Calculated properties

lanthanum lutetium oxide(11-20) slab (space group P3m1), 3.8-Å-thick slab by HSE06@PBE => electron affinity 1.4 eV
Ta₂AsP (space group P-6m2) by PET-MAD-S 1.6 (machine-learned potential) => formation energy from the elements -0.8 eV atom⁻¹
SnSi₃CGe₃ (space group Pmm2), neutral silicon on the tin site (Si_Sn), 32-atom simulation cell, with respect to the elemental phases by PBEsol => defect formation energy -0.4 eV
RhCo₂(10-10) slab (space group P-3m1), 11.3-Å-thick slab by PBE => E_surf 2.2 J/m2
nickel (space group Fm-3m) by WC => density of states within about 0.4 eV of the Fermi energy 1.522 states/eV per atom, DOS spin polarization near EF -63.95 %, maximum local spin moment 0.636 μ_B [observed: ordered moment 0.62 μB (for Ni, neutron scattering)]
wurtzite aluminium nitride (space group P6₃mc), oxygen-on-nitrogen substitution (O_N), doped with 25% oxygen by PBEsol => cell parameter a 3.113 Å, c lattice constant 5.144 Å, avg. dopant–NN distance (4 neighbors) 1.988 Å, change in average atomic volume 3.175 %
Ta₂NbVO₁₀ (space group Pm) by PBEsol (remark: doubtful: the cell isn't fully relaxed) => atomic volume 16 Å3/atom
zinc monoxide (space group Immm), with -1% equibiaxial strain applied parallel to (110) by PBE0@PBE => calculated largest eigenvalue gap in the neighborhood of the Fermi level 3.177 eV, calculated energy of the lowest unoccupied state relative to the highest occupied state 3.177 eV [observed: unstrained ZnO (wurtzite, P63mc): band gap 3.37 eV]